DFT results

HSE06@PBE run on Ge3Si(010) surface [Imm2], slab thickness 13.1 Å, H-passivated finished: calculated band gap = 1.04 eV
r²SCAN run on As4Eu3P2Zn6 [C2/m] finished: calculated band gap = 0.00 eV
WC run on MoTi(010) surface [Cmmm], 4.6 Å thick layer finished: calculated band gap = 0.00 eV
WC run on Li2N4NbTa(010) surface [C2/m], 7.6 Å thick layer finished: calculated band gap = 0.47 eV
HSEsol run on CdHgSeTe(11-20) surface [P3m1], 8.9 Å thick layer finished: calculated band gap = 1.71 eV
rev-vdW-DF2 run on GeIPYb [R3m] (remark: 4f levels left out) finished: calculated band gap = 0.88 eV
HSE06@PBE run on LiNaNb2O6 [R3] finished: calculated band gap = 6.04 eV
HSE06@PBE run on rhombohedral KNbO3 [R3m] finished: calculated band gap = 4.29 eV
PBE0@PBE run on S3SeSn2 [Cm] finished: calculated band gap = 2.38 eV
HSE06@PBE run on Ag3PS4 [Pmn21] finished: calculated band gap = 2.24 eV; vs measured: optical gap = 2.43 eV (at room temperature, by diffuse reflectance)
GGA-PBE run on AgAs4Co [P21/c] finished: calculated band gap = 0.00 eV
GGA-PBEsol run on Si6V2Zr [C222] finished: calculated band gap = 0.00 eV
GGA-PBE run on zinc-blende GaN [F-43m] finished: calculated band gap = 1.54 eV; vs measured: band gap = 3.3 eV (zincblende, 0 K, direct)
PBE0@PBE run on AlTe, atomically thin sheet finished: calculated band gap = 2.78 eV
LDA run on BrMoP [P63mc], atomically thin sheet, 2-layer finished: calculated band gap = 0.00 eV
r²SCAN run on AgCu6 [C2/m], (001) surface, 5.7 Å film finished: calculated band gap = 0.00 eV
GGA-PBEsol run on L10 PdNi [P4/mmm], (110) surface, 9.4 Å film finished: calculated band gap = 0.00 eV
WC run on Na8O12SnTi3 [C2] finished: calculated band gap = 2.95 eV
GGA-PBEsol run on rock-salt SrSe [Fm-3m], (110) surface, 8.8 Å film finished: calculated band gap = 1.97 eV; vs measured: bulk SrSe (NaCl type, Fm-3m): band gap = 3.81 eV (single crystal, 2 K, indirect, X conduction band to Gamma valence band)
HSE06@PBE run on GaInS2 [P63mc], atomically thin sheet, 1-layer finished: calculated band gap = 2.84 eV
HSE run on w-InN(10-10) surface, 9.2 Å thick layer finished: calculated band gap = 1.03 eV; vs measured: bulk InN (P63mc): band gap = 0.7 eV (300 K, direct)
LDA run on CdGe2PbRh2 [Cm] finished: calculated band gap = 0.00 eV
GGA-PBE run on Al2O3 [Pbcn] finished: calculated band gap = 5.31 eV; vs measured: Al2O3 (phase not stated): band gap = 8.8 eV (direct)
LDA run on ferroelectric LiNbO3(11-20) surface [R3c], 5.1 Å thick layer finished: calculated band gap = 3.56 eV; vs measured: bulk LiNbO3 (R3c): band gap = 4.0 eV (approximate value)
PBE+rVV10L run on CdS3Zn2(100) surface [I-4m2], 5.9 Å thick layer finished: calculated band gap = 1.94 eV
HSE run on Cu2InGaO4 [P-3m1] finished: calculated band gap = 1.84 eV
LDA run on SeTeTi [R3m], atomically thin sheet, 2-layer finished: calculated band gap = 0.00 eV
PBE0@PBE run on Bi3SbSe3Te3 [Pm] finished: calculated band gap = 1.26 eV
GGA-PBEsol run on NRuW(100) surface [P4/nmm], 7.0 Å thick layer finished: calculated band gap = 0.00 eV
r²SCAN run on cubic diamond (C), (111) surface, slab thickness 18.5 Å, H-passivated finished: calculated band gap = 3.02 eV; vs measured: bulk C (diamond, Fd-3m): band gap = 5.3 eV (298 K)
HSE run on LaNb2O8Sc [C2] finished: calculated band gap = 4.85 eV
RPBE run on Ge2Si5Sn [R3m] finished: calculated band gap = 0.20 eV